- AlAs (aluminum arsenide), (110)-oriented surface: r2SCAN ionization potential 5.62 eV [experimental value: AlAs (F-43m): ionisation energy = 6 eV]
- tetragonal ZrO2 (zirconium dioxide) (I41/amd), temperature: 300: Boltzmann equation in PET-MAD, on a structure that the potential relaxed and DFT didn't share of the lattice thermal conductivity that is tunnelling between modes at 300 K by the Boltzmann equation in a learned potential 4.84 %, share of the heat-carrying phonons' scattering that is by four-phonon collisions at 300 K by the Boltzmann equation in a learned potential 14.8 %, free path beyond which half of the heat is carried at 300 K by the Boltzmann equation in a learned potential 11.6 nm, lattice thermal conductivity along a at 300 K by the Boltzmann equation in a learned potential 11.08 W/(m K), lattice thermal conductivity along b at 300 K by the Boltzmann equation in a learned potential 11.08 W/(m K), lattice thermal conductivity along c at 300 K by the Boltzmann equation in a learned potential 5.97 W/(m K) [experimental value: ZrO2 (phase not stated): thermal conductivity = 0.0209 W/(cm K), thermal conductivity = 2.1 W/(m K) (ceramic, 298 K)]
- Sr4Ga2Al3Ge18 (P23): r2SCAN magnetic moment 0.00 μB/atom
- Ag3HgPO4 (P1), carriers: holes: HSE06 with spin-orbit coupling where it matters, averaged at 300 K, over all directions mean hole mass in HSE06 1.49 mₑ
- tetragonal In2GeTe (I-42d): r2SCAN+rVV10 formation energy -0.21 eV/atom
- cubic spinel zinc thioaluminate: r2SCAN+rVV10 electrons' distance to the next band at their edge 0.00 eV, holes' least distance to the next band, among the states near their edge 0.00 eV, hole mass in the lightest direction 0.73 mₑ, hole mass in the heaviest direction 0.73 mₑ, distance from the holes' edge to the other spin's 0.00 eV, holes' distance to the next band at their edge 0.33 eV
- Cu2HgTiTe4 (P-42m), temperature: 900, bands: hse06, carriers: electrons, doping: 19: strained cells' levels (r2SCAN, without spin-orbit coupling) electrons' deformation potential 1.6 eV
- Mg5SiSb2 (R-3m), temperature: 300, bands: hse06, carriers: electrons, doping: 19: r2SCAN's bands fitted to HSE06's (with spin-orbit coupling) band gap of the bands used, in HSE06 with spin-orbit coupling 0.54 eV
- trigonal K3Bi2ScS6 (P-3m1): HSE06 computed least direct gap 2.68 eV
- Rb16PdGe7Cl46 (I4/mmm): r2SCAN+rVV10 volume 26.9 Å³/atom
- cubic Ti4Fe5Sb4 (P-43m): r2SCAN bulk modulus 122 GPa
- 2H-cuprous aluminate, temperature: 300, grain: 20: r2SCAN+U lattice thermal conductivity along c at 300 K by the Boltzmann equation in r2SCAN+U 79.43 W/(m K) [experimental value: CuAlO2 (delafossite, R-3m): thermal conductivity = 3.5 W/(m K) (298 K, bulk material)]
- triclinic Ta2Mo2O11 (P-1): HSEsol volume 13.5 Å³/atom
- cassiterite (stannic oxide), temperature: 300, mass of: Sn, mass: 72.6: Boltzmann equation in r2SCAN, with Sn's mass set to 72.6 mean lattice thermal conductivity at 300 K by the Boltzmann equation in r2SCAN, with one element's mass changed 49.95 W/(m K), lattice thermal conductivity in its best direction at 300 K by the Boltzmann equation in r2SCAN, with one element's mass changed 65.11 W/(m K), lattice thermal conductivity in its worst direction at 300 K by the Boltzmann equation in r2SCAN, with one element's mass changed 42.38 W/(m K), ratio of the best direction's lattice thermal conductivity to the worst's at 300 K by the Boltzmann equation in r2SCAN, with one element's mass changed 1.54, mean lattice thermal conductivity with one isotope of each element at 300 K by the Boltzmann equation in r2SCAN, with one element's mass changed 51.92 W/(m K), mean width of the phonons, as a share of their frequency, at 300 K by the Boltzmann equation in r2SCAN, with one element's mass changed 0.68 %
- monoclinic Sn4O7 (P21/c): r2SCAN bulk modulus 64 GPa
- triclinic WRe2Te4 (P-1): r2SCAN+rVV10 formation energy -0.15 eV/atom
- tetragonal LiGaO2 (lithium gallium oxide) (I-42d), temperature: 300: Boltzmann equation in PET-MAD, on a structure that the potential relaxed and DFT didn't share of the lattice thermal conductivity that is tunnelling between modes at 300 K by the Boltzmann equation in a learned potential 1.06 %, share of the heat-carrying phonons' scattering that is by four-phonon collisions at 300 K by the Boltzmann equation in a learned potential 4.7 %, free path beyond which half of the heat is carried at 300 K by the Boltzmann equation in a learned potential 69.0 nm, lattice thermal conductivity along a at 300 K by the Boltzmann equation in a learned potential 18.81 W/(m K), lattice thermal conductivity along b at 300 K by the Boltzmann equation in a learned potential 18.81 W/(m K), lattice thermal conductivity along c at 300 K by the Boltzmann equation in a learned potential 26.64 W/(m K) [experimental value: LiGaO2 (Pna21): thermal conductivity = 17 W/(m K) (single crystal, 295 K, 3-omega)]
- AlVO4 (Cmcm): r2SCAN+U magnetic moment 0.00 μB/atom
- triclinic GeSe2S8O18F6 (P-1): G0W0 from r2SCAN computed excess of the least direct gap over the band gap by G0W0, before the exciton 0.00 eV
- BiIr2SbSe2 (P21): r2SCAN density 11.66 g/cm³, energy above competing phases 5 meV/atom, cohesive energy 4.44 eV/atom
- cubic Sc3TiPt4 (Im-3m): PBEsol bulk modulus 163 GPa
- hexagonal ZrBe2 (P6/mmm), compare: mixture: PBEsol band gap in PBEsol 0.00 eV
- tetragonal GaO (gallium monoxide) (P42/m): r2SCAN computed band gap 2.79 eV
- tetragonal Si2CTe (P-421m): r2SCAN volume 19.9 Å³/atom
- tetragonal TiTa4Al3 (I4/mcm): r2SCAN computed band gap 0.00 eV
- monoclinic (SF3)(BF4) (trifluorosulfonium tetrafluoroborate) (P21/m): HSE06+D3 volume 13.5 Å³/atom [experimental value: (SF3)(BF4) (Pnma): volume = 13.77 Å³/atom (diffraction)]
- trigonal In2GaGeS3 (P-3m1): r2SCAN computed Kane energy of the transition across the least direct gap 0.19 eV
- hexagonal Ge2ON2 (P-62m): HSE06 computed band gap 4.29 eV
- monoclinic Li2Al4NbVN8 (P21): r2SCAN volume 11.0 Å³/atom
- hexagonal YMnCo4 (P63mc), (10-12)-oriented surface: r2SCAN surface energy 1.94 J/m2
- cubic MgZrOsSn (F-43m), (100)-oriented surface: r2SCAN surface energy 1.39 J/m2
- cubic ZnRu2O4 (Fd-3m): r2SCAN density 7.15 g/cm³, energy above competing phases 113 meV/atom, cohesive energy 4.75 eV/atom, states at Fermi level 0.27 per eV per atom